DFT results

Formula  Space group  Case  Functional  Remark  Result  observed
Co2La2O3S2  I4/mmm, no. 139  -  r2SCAN+rVV10  not the ground state  electronic density of states near the Fermi level (within about 0.2 eV) 0.214 states/eV per atom; degree of spin polarisation around E_F -98.49 %; largest atomic spin magnetic moment 2.500 μB  -
Zn2RhV5  P-4m2, no. 115  -  DFT (PBEsol)  -  formation energy per atom -0.15 eV per atom  -
AlPSiS  P3m1, no. 156  -  r2SCAN0  -  theoretical smallest direct gap 3.702 eV  -
L12 NiPt3  -  +2.25% [110]/[001] shear strain  vdW-DF-C09  doubtful  degree of spin polarisation around E_F -43.85 %; strain energy 2.284 meV/atom  -
baddeleyite-type HfO2  -  +4.5% [100]/[010] shear strain  DFT-LDA  -  theoretical smallest direct gap 4.040 eV  unstrained HfO2 (monoclinic, P21/c): smallest direct gap = 5.61 eV (powder, 300 K, diffuse reflectance)
Ga3Al2P5  Imm2  -  DFT (PBEsol)  -  theoretical smallest direct gap 1.483 eV  -
Cd3ZnTe4  Amm2, no. 38  -  HSE06 hybrid DFT  -  theoretical energy band gap 1.58 eV  -
ZnBeS2  Pmn21, no. 31  -  r2SCAN+SOC  -  theoretical smallest direct gap 3.298 eV  -
Zn4SSe2Te  Pmm2  +3.6% shear strain between [100] and [010]  DD-PBE0  -  theoretical smallest direct gap 1.989 eV  -
Nb2MoN3  P63/mmc, no. 194  -  WC  -  electronic density of states near the Fermi level (within about 0.4 eV) 0.387 states/eV per atom  -
Ni4Mo  I4/m, no. 87  (001)-plane biaxial strain: -1.5%  SevenNet-0 (machine-learned potential)  -  atomic volume 11.6 Å³ per atom  unstrained Ni4Mo (I4/m): volume = 11.66 Å³/atom (diffraction)
PbSnSeTe  Pmm2, no. 25  -  rVV10  -  atomic volume 33.2 Å³ per atom  -